formula	symmetry	system	method	remark	result	measured
CoIrSrO6(11-20) surface	P312	7.6 Å thick film	DFT-PBEsol	doubtful	largest local magnetic moment (spin contribution) 1.532 Bohr magnetons	-
Al3AuCa3Ge2	P31m	Tl at the Al position (Tl_Al), 1 in every 9 substituted	r²SCAN+SOC	doubtful: it includes the strain energy of another functional's geometry	energy of substitution 0.6 eV	-
BiIn4(001) surface	C2/m	11.0 Å thick film	DFT (LDA)	-	WF 4.0 eV	-
Sr2ZnWO6	I4/m	-	DFT-PBEsol	-	E_form -2.5 eV atom⁻¹	-
BiNiAsO5	P-1	-	DFT-r2SCAN	-	largest local magnetic moment (spin contribution) 1.698 Bohr magnetons	-
ScGa5N6	C2/m	-	DFT-r2SCAN	-	mean atomic volume 10 Å³ per atom	-
ZrIn2I6	R-3	2D slab, thickness 1 layer	rVV10	-	ionization energy 5.7 eV	-
La2Pt8Cu2Al3Ga	Pm	-	PET-OMat-S (machine-learned potential)	-	bulk modulus K 130 GPa	-
GaAl3Mg2S4Se4	P1	-	DD-RSH-CAM	-	calculated band gap 4.5 eV	-
TiZr2S6	P-3m1	neutral missing Zr atom (v_Zr), 36 atoms per supercell	r²SCAN+D3(BJ)	doubtful: the moment doesn't fit the electron count, so bands are partly filled on this k-mesh	M_tot per cell 0.668 Bohr magnetons; largest local magnetic moment (spin contribution) 0.140 Bohr magnetons	-
TaMnRuGa	F-43m	neutral Ru-on-Ta antisite, 32-atom cell	DFT-PBEsol	-	average displacement of first-nearest-neighbor atoms away from the defect site -0.039 Å; greatest distance moved by any host atom 0.055 Å	-
Ir3W(100) surface	Pmmn	8.7 Å thick film	DFT-r2SCAN	-	N(E) within ~0.2 eV of EF 0.705 states/eV per atom	-
IrPTe	Pbca	Sn substituting for P, 1 in 8	PET-MAD-S 1.6+D3(BJ) (machine-learned potential)	-	energy of substitution 1.3 eV	-
WTe2 (tungsten ditelluride)	P-6m2	2D slab, 2-layer stack	DFT-r2SCAN	-	calculated minimum vertical band gap 1.126 eV	-
beta′-molybdenum trioxide	-	Co at the Mo position (Co_Mo) (site 1 of 2), 1 in every 8 substituted	DFT-PBEsol	doubtful: the cell isn't fully relaxed	M_tot per cell 3 Bohr magnetons; largest local magnetic moment (spin contribution) 1.312 Bohr magnetons	-
Zn3V2O8 (zinc orthovanadate)	Cmce	Zr at the vanadium position (Zr_V), 1 in every 4 substituted	DFT-HSE06	doubtful: a hybrid seldom loses a moment, so this one has probably kept a false state from its start	calculated largest spacing between adjacent energy levels near the Fermi level 3.856 eV; calculated HOMO-LUMO gap 0.000 eV; M_tot per cell 0.000 Bohr magnetons; largest local magnetic moment (spin contribution) 0.118 Bohr magnetons	undoped Zn3V2O8 (Cmce): band gap 2.96 eV (powder, UV-vis absorption edge with integrating sphere)
V10Si6C	P-31m	-	DFT-HSE06	-	N(E) within ~0.4 eV of EF 0.481 states/eV per atom	-
Ni2PdPt2Fe5	P4mm	-	LAK	-	N(E) within ~0.4 eV of EF 0.622 states/eV per atom; spin polarization near EF -60.73 %; largest local magnetic moment (spin contribution) 3.282 Bohr magnetons	-
NbMoWPt2Si6	Cm	-	DFT-r2SCAN	-	polycrystalline transverse sound velocity 2.749 km s⁻¹; Debye temperature from elastic constants 376.9 K	-
InAuTi4C2	P-6m2	-	r²SCAN+SOC	-	N(E) within ~0.2 eV of EF 0.652 states/eV per atom	-
Hg7CdS4Se4	Pm	neutral S on the Se site (S_Se) (site 1 of 4), 32 atoms per supercell	DFT-HSE06	-	calculated largest spacing between adjacent energy levels near the Fermi level 0.245 eV; calculated HOMO-LUMO gap 0.245 eV	-
NiCu2Sn4	C2/m	(001) surface, 10.3 Å film	r²SCAN+rVV10	-	WF 4.4 eV	-
AgRuO3	Pmmm	-	DFT-r2SCAN	-	N(E) within ~0.4 eV of EF 0.537 states/eV per atom	-
Ni7HfAs2(100) surface	I4/mmm	7.4 Å thick film	DFT-r2SCAN	-	WF 4.5 eV	-
CuAl2Se3I	Cm	(010) surface, 3.9 Å film	rev-vdW-DF2	-	electron affinity 3.7 eV	-
Al2Pt3(10-11) surface	P6_3/mmc	8.8 Å thick film	DFT-PBEsol	-	WF 4.9 eV	-
In2Au3Sb(010) surface	Cmcm	11.1 Å thick film	DFT-PBEsol	-	WF 4.2 eV	-
HgK2Cl4(001) surface	C2/m	13.8 Å thick film	SCAN+rVV10	-	electron affinity 3.1 eV	-
RhKF6	R-3m	-	SevenNet-l3i5 (machine-learned potential)	-	mean atomic volume 16 Å³ per atom	-
LaScAgGa	F-43m	-	BLYP	-	N(E) within ~0.4 eV of EF 0.990 states/eV per atom	-
ZnMgSr4SbAs3	Cm	-	DFT-r2SCAN	-	hole effective mass mh* harmonically averaged over directions 0.371 m0; enthalpy of mixing ΔH_mix from the Cm end members Sr4MgZnSb4 and Sr4MgZnAs4 8.736 meV atom⁻¹	-
PtW	Amm2	Ir at the Pt position (Ir_Pt) (next to 4 Pt and 8 W), 1 in every 18 substituted	r²SCAN+rVV10	-	N(E) within ~0.4 eV of EF 0.544 states/eV per atom	-